Simulation summary

When PtPb4Se2Te3 in I4mm is calculated with r2SCAN+rVV10, the volume is 29.1 Å³/atom.
In experiments on As (R-3m), the volume is 21.30 Å³/atom (4 K, diffraction). We ran r2SCAN+D3(BJ) on gray As and found that its volume is 21.7 Å³/atom.